Computed values

| compound | symmetry | system | functional | result | measured |
|---|---|---|---|---|---|
| NbTa3ZrN6 | #182 | - | r2SCAN, with independent particles | Im(ñ) of the film at 248 nm 1.56; film refractive index at 248 nm 2.54 | - |
| Ga7Rh3 | #229 | (110) face | r2SCAN meta-GGA | surface energy 0.99 J/m2 | - |
| Ta3B8 | #191 | spin-orbit: if heavy | the Boltzmann equation for a metal (r2SCAN, scaled by Ziman's formula, with PBEsol's spin-orbit correction) | electrical resistivity due to phonon scattering at 77 K in the Ziman approximation, using r2SCAN with any correction for spin-orbit interaction 1.72 μΩ·cm | - |
| Ti2CN | P4/mmm | - | r2SCAN meta-GGA | shear modulus 214 GPa; Young modulus 513 GPa | Ti2CN (alloy, Fm-3m): Young's modulus 430 GPa (sound velocity) |
| InTlTe2 | #160 | - | r2SCAN+rVV10 | mass density 6.42 g/cm^3; cohesive energy Ec 2.83 eV/atom | - |
| Sn2AgLiSi3As6 | #23 | temperature: 300 | Boltzmann equation in PET-MAD, on a structure that the potential relaxed and DFT didn't | isotropic average of the lattice thermal conductivity κl at room temperature from MLP-based BTE calculations 1.44 W/m-K; largest eigenvalue of the κl tensor at room temperature (MLIP + BTE) 1.57 W/m-K; lowest directional lattice thermal conductivity at room temperature from the Boltzmann transport equation with a machine-learning interatomic potential 1.27 W/m-K; max-to-min anisotropy ratio of the phonon thermal conductivity at room temperature from BTE calculations with a machine-learned force field 1.24; average isotopically pure lattice thermal conductivity at room temperature (BTE, machine-learning potential) 1.46 W/m-K; mean frequency-normalised phonon linewidth at room temperature from MLIP-based Boltzmann transport 1.59 % | - |
| PtZrGe | #216 | temperature: 300 | r2SCAN meta-GGA | max. principal κL (300 K, BTE, r2SCAN) 14.34 W/m-K; mean κ_lat at room temperature with no phonon–isotope scattering (r2SCAN phonon BTE) 15.05 W/m-K; relative weight of four-phonon processes in the scattering of heat-conducting phonons at room temperature (r2SCAN Boltzmann transport) 3.4 %; phonon mean free path at 50% cumulative lattice thermal conductivity at room temperature (BTE, r2SCAN) 62.7 nm; lattice thermal conductivity κa at room temperature from r2SCAN BTE calculations 14.34 W/m-K; b-axis lattice thermal conductivity at room temperature from the Boltzmann transport equation with r2SCAN 14.34 W/m-K | - |
| MgLi3Si4 | #5 | - | r2SCAN meta-GGA | cell volume per atom 16.0 Å3/atom | - |